{"formula": "Cd(OH)₂", "sg": "Cmc2₁", "xc": "DFT-HSE06", "calculated minimum direct band gap [eV]": 3.21}
{"formula": "HgInAlTe4", "sg": "I-4", "xc": "DFT-HSE06", "calculated minimum direct band gap [eV]": 1.53}
{"formula": "MnSbSe₂I", "sg": "C2/m", "xc": "DFT-HSE06", "calculated minimum direct band gap [eV]": 1.91}
{"formula": "YIO₄", "sg": "P2/c", "xc": "DFT-HSE06", "calculated minimum direct band gap [eV]": 3.47, "calculated electronic band gap Eg with SOC included [eV]": 3.29, "ρ_calc [g cm⁻³]": 5.86, "energy relative to competing phases [meV/atom]": 179}
{"formula": "CaGaSiN₃", "sg": "Cc", "xc": "DFT-PBE", "calculated minimum direct band gap [eV]": 3.44}
{"formula": "NaHSe", "sg": "R3m", "xc": "DFT-HSE06", "calculated minimum direct band gap [eV]": 3.61}
{"formula": "KNaCl₂", "sg": "Imma", "xc": "DFT-r2SCAN", "calculated minimum direct band gap [eV]": 5.63}
{"formula": "FeSe2", "sg": "Pa-3", "xc": "DFT-HSE06", "calculated minimum direct band gap [eV]": 1.52}
{"formula": "KTl₂GaF₆", "sg": "Fm3̄m", "xc": "DFT-HSE06", "calculated minimum direct band gap [eV]": 5.89}
{"formula": "TlLuTe₂", "sg": "R3̄m", "xc": "DFT-HSE06", "calculated minimum direct band gap [eV]": 2.06}
{"formula": "CsSnF3", "sg": "R3c", "xc": "DFT-HSE06", "calculated minimum direct band gap [eV]": 4.97, "calculated electronic band gap Eg with SOC included [eV]": 4.81}
{"formula": "SnBrF", "sg": "Pnma", "xc": "DFT-HSE06", "calculated minimum direct band gap [eV]": 3.76}
{"formula": "BaPdH₄", "sg": "Immm", "xc": "DFT-HSE06", "calculated minimum direct band gap [eV]": 3.47}
{"formula": "ThP₂Se₆", "sg": "P4₂/m", "xc": "DFT-HSE06", "calculated minimum direct band gap [eV]": 2.64}
{"formula": "TeO₂", "sg": "P4₁2₁2", "xc": "r²SCAN+rVV10", "calculated minimum direct band gap [eV]": 3.87, "lab value": "smallest direct gap 3.79 eV (alpha-TeO2 (paratellurite), powder, diffuse reflectance spectroscopy)"}
{"formula": "K₃VO₄", "sg": "I4̄2m", "xc": "DFT-HSE06", "calculated minimum direct band gap [eV]": 5.54}
{"formula": "KH₄Cl₅", "sg": "I4̄2m", "xc": "DFT-HSE06", "calculated minimum direct band gap [eV]": 6.97}
{"formula": "CaPO₃F", "sg": "P3̄m1", "xc": "DFT-r2SCAN", "calculated minimum direct band gap [eV]": 5.50}
{"formula": "Ba2Ta2O7", "sg": "Cmcm", "xc": "r²SCAN+rVV10", "calculated minimum direct band gap [eV]": 3.39}
{"formula": "Ge₂SbSeBr₂", "sg": "P3̄m1", "xc": "HSE06+D3", "calculated minimum direct band gap [eV]": 0.38, "ρ_calc [g cm⁻³]": 5.25, "energy relative to competing phases [meV/atom]": 77}
{"formula": "chalcopyrite CuBSe2", "sg": "I-42d", "xc": "DFT-HSE06", "calculated minimum direct band gap [eV]": 2.38, "ρ_calc [g cm⁻³]": 5.68}
{"formula": "PbGeTeO6", "sg": "P312", "xc": "DFT-HSE06", "calculated minimum direct band gap [eV]": 4.02, "ρ_calc [g cm⁻³]": 6.76, "energy relative to competing phases [meV/atom]": -61}
{"formula": "GeS2", "sg": "P42/nmc", "xc": "DFT-HSE06", "calculated minimum direct band gap [eV]": 2.46}
{"formula": "BaAg₂Te₂", "sg": "Pnma", "xc": "DFT-HSE06", "calculated minimum direct band gap [eV]": 1.47}
{"formula": "B₂O₃", "sg": "C2", "xc": "DFT-HSE06", "calculated minimum direct band gap [eV]": 8.28}
{"formula": "Pd₂TeI₂", "sg": "I4₁/amd", "xc": "DFT-HSE06", "calculated minimum direct band gap [eV]": 1.35}
{"formula": "CaBiO₂Cl", "sg": "P2₁/m", "xc": "DFT-HSE06", "calculated minimum direct band gap [eV]": 5.00, "calculated electronic band gap Eg with SOC included [eV]": 4.45, "ρ_calc [g cm⁻³]": 5.26, "energy relative to competing phases [meV/atom]": -64}
{"formula": "Cu₂NiMnO₆", "sg": "R3", "xc": "DFT-HSE06", "calculated minimum direct band gap [eV]": 2.30, "ρ_calc [g cm⁻³]": 5.99}
{"formula": "ZnGeP₂S₆", "sg": "R3", "xc": "r²SCAN+D4", "calculated minimum direct band gap [eV]": 2.52}
{"formula": "PbInSeI", "sg": "P63mc", "xc": "DFT-r2SCAN", "calculated minimum direct band gap [eV]": 0.74}
{"formula": "LiAuI₄", "sg": "P2₁/c", "xc": "DFT-HSE06", "calculated minimum direct band gap [eV]": 1.34}
{"formula": "Ra₃B₂Se₆", "sg": "R3̄c", "xc": "DFT-HSE06", "calculated minimum direct band gap [eV]": 3.41}